Calculated properties

Compound; Symmetry; Case; experimental value; Functional; Remark; Result
BeZn2SeTe2; P3m1; -; -; TM; -; reciprocal of the direction-averaged inverse hole effective mass 0.273 m_0
TiCoSi; P4/nmm; under 10 GPa; -; r2SCAN; -; "lattice constant a 3.540 angstrom; lattice constant c 5.985 angstrom; D_calc 5.973 g/cc; average nearest-neighbor distance ⟨dNN⟩ 2.363 angstrom; d_min(Si–first shell) 2.261 angstrom; maximum first-shell bond length around silicon 2.261 angstrom"
LaHfC; Pmmn; -; -; HSE06; doubtful: it includes the strain energy of another functional's geometry; ΔEf -0.49 eV/atom
Ga4AlAs3N2; C2; at 16 GPa; -; HISS; -; average volume per atom 15.1 Å3/atom
TiNbRh4Al2; Pmm2; in the TiNbCo4Al2 lattice; -; r2SCAN; -; ρ(300 K) 52.5 μΩ-cm
Sr2CaZn2P4; C2/m; -; -; GAM; doubtful: the gap is so narrow that the bands may be crossed or inverted; calculated E_gap 0.11 eV
AlB2-type titanium diboride; -; +2.4% equibiaxial strain in (10-10); -; AM05; -; "density of states N(E) averaged over approximately EF ± 0.2 eV 0.136 states/eV per atom; elastic strain energy 18.61 meV atom⁻¹; mean in-plane stress (negative in compression) 14.41 GPa"
Sr2ZnO2ClBr; I4mm; -; -; PBEsol; -; average volume per atom 18.6 Å3/atom
ordered Ba2Se0.5S2.5; Cm; -; -; r2SCAN; without LO-TO splitting; ω_max(Γ) 427 cm-1
Te2Se; R3m; -2.4% equibiaxial strain in (0001); -; r²SCAN+D3(BJ); -; calculated minimum direct energy gap 0.878 eV
Sr2PdH4; I4/mmm; -; -; LMBJ; -; me* 0.49 m_0
MoIrPt; I4mm; -; -; r2SCAN; -; "density of states N(E) averaged over approximately EF ± 0.2 eV 0.697 states/eV per atom; average Fermi velocity 5.355 10⁵ m/s; unscreened plasma energy averaged over polarisation directions 6.717 eV; in-plane Drude plasma frequency 7.790 eV; Drude plasma energy ħω_p along the c axis 3.741 eV; bulk resistivity × MFP, directional mean 7.328 10⁻¹⁶ Ω m²"
TaAl2; P4/mmm; -; -; AM05; -; calculated E_gap 0.00 eV
Ga5P2As2Sb; I-4m2; -; -; GFN1-xTB (tight binding); -; bulk modulus 61 GPa
Mg3Hg3Se2S4; Cm; -; -; LDA; -; me* 0.10 m_0
InGa3BSb5; R3m; -; -; MACE-MPA-0 (machine-learned potential); without LO-TO splitting; ω_max(Γ) 466 cm-1
Cu2TiCl6; R3; -; -; rVV10; -; "stiffness matrix element C33 34.43 GPa; stiffness matrix element C44 5.05 GPa; Hill-averaged Poisson ratio 0.329"
Ba2AgSi; R3m; -; -; r²SCAN+SOC; -; ΔEf -0.36 eV/atom
PtZr2S3Se3; P3m1; -; -; PET-OMat-S (machine-learned potential); doubtful: it includes the strain energy of another functional's geometry; ΔEf -1.08 eV/atom
ordered Mg0.8Hg0.2S0.4Se0.6; R3m; -; -; optB88-vdW; -; me* 0.14 m_0
Ag2AsS3; Imm2; biaxially strained by -4.5% in the (100) plane, cell otherwise fixed; -; TM; doubtful: it relaxed to a cell whose proportions differ from the given one's by over 8%; "density of states N(E) averaged over approximately EF ± 0.2 eV 0.552 states/eV per atom; elastic strain energy 31.04 meV atom⁻¹; mean in-plane stress (negative in compression) -5.516 GPa"
Al5InAs6; P-31m; uniaxial [1-100] strain of -2%; -; HSE06; -; average volume per atom 18.8 Å3/atom
ordered Sc0.25In0.375Ga0.375N; P3m1; -; -; r2SCAN; -; lowest optical-branch frequency at the BZ center (negative for an imaginary mode) 42.67 cm-1
YRh2NiB; P4/mmm; uniaxial [100] strain of -1%; -; r2SCAN; -; lowest optical-branch frequency at the BZ center (negative for an imaginary mode) 88.50 cm-1
ordered Hf0.5Ti0.5NiSi4; P2/m; -; -; LDA; -; average volume per atom 14.6 Å3/atom
AgInGeTe3S; P1; -; -; LC-ωPBE; doubtful: it includes the strain energy of another functional's geometry; enthalpy of mixing ΔH_mix from the I-4 end members AgInGeS4 and AgInGeTe4 20.01 meV atom⁻¹
Ti3Nb3Al2C4; P-3m1; -; -; r2SCAN; -; "D_calc 5.545 g/cc; average nearest-neighbor distance ⟨dNN⟩ 2.267 angstrom; lattice constant a 3.096 angstrom; lattice constant c 18.92 angstrom; average distance from the Nb site to its first coordination shell 2.199 angstrom"
MgB2Se4; I4/m; -; -; r²SCAN+D3(BJ)-ATM; doubtful: it includes the strain energy of another functional's geometry; ΔEf -0.45 eV/atom
NaCrTiS4; Cm; under 10 GPa; -; PBEsol+SOC; -; net magnetization 0.43 μB/atom
ScVO4; P2/c; -; ScVO4 (zircon, I41/amd): bulk modulus 178 GPa (300 K, high-pressure powder XRD); PBEsol; -; bulk modulus 160 GPa
Yb6LuScO2; Fm-3m; -; -; PBEsol; -; average volume per atom 22.2 Å3/atom
AgYZn4; P6/mmm; -; -; HSE06; -; ΔEf -0.27 eV/atom